| Compound | Space group | System | Method | Remark | Result | expt. |
|---|---|---|---|---|---|---|
| monoclinic SnGe4S4Te | #8 | neutral missing Ge atom (site 1 of 4), 30-atom supercell | HSE03 | - | calculated widest gap near the Fermi level 0.392 eV; calculated gap between filled and empty levels 0.000 eV | - |
| monoclinic Al3GaP2Sb2 | #8 | Sn-on-Sb substitution (site 2 of 2), 1 in every 12 substituted | hybrid DFT (HSE06) | doubtful | calculated widest gap near the Fermi level 0.698 eV | - |
| MnGeN2 | Pna21 | - | HISS | - | calculated widest gap near the Fermi level 3.765 eV; calculated gap between filled and empty levels 3.765 eV; largest spin moment on one atom 4.226 μB | band gap = 2.5 eV (powder, diffuse reflectance), ordered moment = 3.5 μB (for Mn, 298 K) |
| tetragonal TlCd2AgS4 | #121 | - | hybrid DFT (HSE06) | doubtful | calculated widest gap near the Fermi level 1.165 eV | - |
| vysotskite (PdS) | P42/m | Zn substituting for Pd (site 3 of 3), 1 in 16 | r2SCAN0 | - | calculated widest gap near the Fermi level 1.799 eV; calculated gap between filled and empty levels 1.799 eV | PdS (P42/m): band gap = 1.6 eV (approximate, n-type) |
| tetragonal In2AgNaTe4 | #82 | K-on-Na substitution, 1 in every 4 substituted | DFT (PBEsol) | - | calculated widest gap near the Fermi level 0.549 eV; calculated gap between filled and empty levels 0.549 eV | - |
| orthorhombic Pb2RbBr5 | #69 | Bi-on-Pb substitution, 1 in every 8 substituted | r2SCAN+rVV10 | - | calculated widest gap near the Fermi level 2.567 eV; calculated gap between filled and empty levels 0.000 eV | undoped Pb2RbBr5 (I4/mcm): optical gap = 3.47 eV (polarized optical absorption edge) |
| trigonal Cu2ScYO4 | #164 | - | DFT (PBEsol) | - | calculated widest gap near the Fermi level 2.459 eV; calculated gap between filled and empty levels 2.459 eV | - |
| tetragonal Ga2InP3 | #115 | Ge-on-Ga substitution (site 2 of 2), 1 in every 16 substituted | DFT (PBEsol) | - | calculated widest gap near the Fermi level 0.699 eV; calculated gap between filled and empty levels 0.000 eV | - |
| NaAg2TlSe2 | P-3m1 | As substituting for Se, 1 in 18 | SCAN+rVV10 | - | calculated widest gap near the Fermi level 0.218 eV; calculated gap between filled and empty levels 0.000 eV | - |
| NiSn2F6 | - | Pt-on-Ni substitution in a sheet, 1 in every 4 substituted | N12 | doubtful | calculated widest gap near the Fermi level 2.289 eV | - |
| rhombohedral Ti2ZnMnO6 | #146 | - | r2SCAN+rVV10 | - | calculated widest gap near the Fermi level 1.665 eV; calculated gap between filled and empty levels 1.665 eV | - |
| pseudolyonsite (copper(II) orthovanadate) | - | Ga-on-Cu substitution (site 1 of 2), 1 in every 6 substituted | DFT (r2SCAN) | not the ground state | calculated widest gap near the Fermi level 0.740 eV; calculated gap between filled and empty levels 0.000 eV | undoped Cu3V2O8 (phase not stated): band gap = 2.28 eV (hydrothermal sample, PVP-assisted) |
| rhombohedral AlB4P3As2 | #160 | N-on-As substitution (4-fold site), 1 in every 14 substituted | evGW@r2SCAN | - | calculated widest gap near the Fermi level 0.930 eV; calculated gap between filled and empty levels 0.930 eV | - |
| stannite Cu2ZnSiTe4 | I-42m | - | r2SCAN+D3(BJ)-ATM | - | calculated widest gap near the Fermi level 0.522 eV; calculated gap between filled and empty levels 0.522 eV | band gap = 1.47 eV (tetragonal) |
| tetragonal TaCuAg2Te4 | #111 | Cd-on-Cu substitution, 1 in every 4 substituted | vdW-DF3-opt2 | - | calculated widest gap near the Fermi level 1.137 eV; calculated gap between filled and empty levels 0.000 eV | - |
| tetragonal SnHgCu2S4 | #121 | Zn-on-Hg substitution, 1 in every 4 substituted | TASK | - | calculated widest gap near the Fermi level 0.465 eV; calculated gap between filled and empty levels 0.465 eV | undoped SnHgCu2S4 (I-42m): band gap = 0.83 eV (powder, UV/Vis/NIR diffuse reflectance) |
| monoclinic Zn4HgS2Te3 | #8 | neutral missing S atom (next to 4 Zn), 30-atom supercell | DFT (r2SCAN) | - | calculated widest gap near the Fermi level 1.186 eV; calculated gap between filled and empty levels 1.186 eV | - |
| rhombohedral Ti2FeLiO6 | #146 | neutral missing O atom (site 2 of 2), 40-atom supercell | DD-r2SCANH | not the ground state; doubtful | calculated widest gap near the Fermi level 0.937 eV | - |
| InAl3As4 | P3m1 | - | DFT (LDA) | - | calculated widest gap near the Fermi level 0.807 eV; calculated gap between filled and empty levels 0.807 eV | - |
| orthorhombic ditantalum pentoxide (Ta2O5) | #63 | neutral interstitial H atom, 42-atom supercell | DFT (LDA) | - | calculated widest gap near the Fermi level 3.098 eV; calculated gap between filled and empty levels 0.000 eV | undoped Ta2O5 (phase not stated): band gap = 4.0 eV |
| InAlSe2 | Cc | neutral In vacancy, 32-atom cell | DFT (PBEsol) | - | calculated widest gap near the Fermi level 0.910 eV; calculated gap between filled and empty levels 0.000 eV | - |
| rock salt lead monoselenide | #225 | Ca-on-Pb substitution, 1 in every 16 substituted | GW (G0W0 from r2SCAN) | - | calculated widest gap near the Fermi level 0.754 eV; calculated gap between filled and empty levels 0.754 eV | undoped PbSe (Fm-3m): band gap = 0.27 eV (approximate) |
| Zn6S5Te | R3 | - | hybrid DFT (HSE06) | - | calculated widest gap near the Fermi level 2.766 eV; calculated gap between filled and empty levels 2.766 eV | - |
| ilmenite-type zinc metasilicate | #148 | Sn-on-Si substitution, doped with 7.14% tin | hybrid DFT (HSE06) | - | calculated widest gap near the Fermi level 5.561 eV; calculated gap between filled and empty levels 5.561 eV | - |
| trigonal Sn2As2Se5 | #164 | Cu-on-Sn substitution, 1 in every 8 substituted | hybrid DFT (HSE06) | - | calculated widest gap near the Fermi level 0.466 eV; calculated gap between filled and empty levels 0.000 eV | - |
| HgZn2Te3 | C2 | - | hybrid DFT (HSE06) | - | calculated widest gap near the Fermi level 1.160 eV; calculated gap between filled and empty levels 1.160 eV | - |
| rhombohedral Al2GaSc2N5 | #166 | - | r2SCAN+D3(BJ) | - | calculated widest gap near the Fermi level 1.594 eV; calculated gap between filled and empty levels 1.594 eV | - |
| monoclinic In5As3S3 | #6 | - | hybrid DFT (HSE06) | - | calculated widest gap near the Fermi level 0.975 eV; calculated gap between filled and empty levels 0.975 eV | - |
| monoclinic TaFeCaO5 | #15 | - | DFT (LDA) | - | calculated widest gap near the Fermi level 1.024 eV; calculated gap between filled and empty levels 1.024 eV | - |
| triclinic Te6Se17IO6 | #1 | - | DFT (LDA) | - | calculated widest gap near the Fermi level 0.607 eV; calculated gap between filled and empty levels 0.000 eV | - |
| tetragonal Cu2BeI4 | #121 | neutral Be self-interstitial, 35-atom supercell | B3LYP | - | calculated widest gap near the Fermi level 3.606 eV; calculated gap between filled and empty levels 3.606 eV | - |